HSE06 run on monoclinic Ga₄BNP₄ (Cm) finished: calculated band gap = 1.16 eV
r2SCAN run on hexagonal Sc₂AsTe (P6₃/mmc) finished: density of states within about 0.2 eV of the Fermi level = 0.527 states/eV per atom
r2SCAN run on orthorhombic RhIrMoW (Pmmm) finished: resistivity at 300 K = 7.5 μΩ cm
r2SCAN run on InPt2Te3 (P-3m1) finished: resistivity from phonons at 300 K (in the basal plane) = 18.91 μΩ cm, resistivity from phonons at 300 K (along c) = 25.30 μΩ cm, electron-phonon coupling constant λ = 0.573, electrons' mean free path at 300 K = 7.017 nm
r2SCAN run on tetragonal AuKC₂ (P4₂/mmc), -1.2% biaxial strain in the (001) plane finished: static permittivity = 8.4
LDA run on trigonal ordered Sn₀.₅Ge₀.₂₅Si₀.₂₅ (P3m1) finished: volume = 26.5 Å³ per atom
SOGGA run on tetragonal Ta₇Ti (P4/mmm) finished: volume = 17.4 Å³ per atom
HISS run on ZrTa3Zn2 (Fmm2) finished: volume = 17.3 Å³ per atom
PBEsol run on tetragonal GaMg₂AgS₄ (I-42m) finished: bulk modulus = 64 GPa
r2SCAN run on cubic LiAu₃ (Pm-3m) finished: resistivity at 300 K = 8.0 μΩ cm
r2SCAN run on trigonal Zn₂Ti (P-3m1) finished: resistivity times mean free path, ρλ (along c) = 21.88 10⁻¹⁶ Ω m²
r2SCAN run on hexagonal OsHfP (P-62m) finished: density = 14.72 g/cm³, mean distance to the nearest neighbour = 2.521 Å, lattice constant a = 6.381 Å, lattice constant c = 3.837 Å, mean distance from the Hf site to its 15 nearest neighbours = 2.971 Å [observed: a = 6.417, c = 3.792 Å (ordered Fe2P type)]
LDA run on monoclinic Bi₂MgO₄ (C2/m) finished: mean electronic relative permittivity = 5.227, long-wavelength refractive index (mean over directions) = 2.286
PBEsol run on Ba4Sn3O10 (I4/mmm) finished: elastic constant C33 = 236.5 GPa, elastic constant C44 = 61.93 GPa, Poisson's ratio (Hill average) = 0.264, longitudinal speed of sound in a polycrystal = 5.711 km/s, transverse speed of sound in a polycrystal = 3.236 km/s, elastic Debye temperature = 435.4 K
r2SCAN+rVV10 run on monoclinic InK₂CsCl₄ (P2/m) finished: mean electron mass = 0.72 electron masses
HSE06 run on hexagonal ZnPtLa₂Si₂ (P-6m2) finished: density of states within about 0.2 eV of the Fermi level = 0.655 states/eV per atom
PBEsol run on Te (P3121), at 2 GPa (remark: without LO-TO splitting) finished: top optical phonon = 127 cm⁻¹ [observed: Te (P3221) at ambient pressure: highest zone-centre phonon 142 cm⁻¹ (Raman)]
rVV10 run on trigonal As₂Se₃ (P-3m1) finished: lowest optical phonon at the zone centre (negative if imaginary) = 32.37 cm⁻¹
r2SCAN run on trigonal Mo₂Ru₃Nb₄ (P-3m1) finished: volume = 16.0 Å³ per atom
r2SCAN run on orthorhombic Sr₅BaSi₂O₁₀ (Fmm2) finished: mean electron mass = 0.44 electron masses
MS2 run on cubic InCo₂Ti (Fm-3m), on the lattice of HfCo2In (remark: doubtful) finished: net moment = 0.37 μB per atom
PBEsol run on cubic Mg₄SiGeO₈ (F-43m) (remark: without LO-TO splitting) finished: top optical phonon = 779 cm⁻¹
PBEsol run on monoclinic B₂Al₂NP₃ (C2) finished: energy of formation = -0.43 eV per atom
r2SCAN run on rhombohedral Al₄InPAs₄ (R3m), -0.75% uniaxial strain along [0001] finished: calculated band gap = 1.22 eV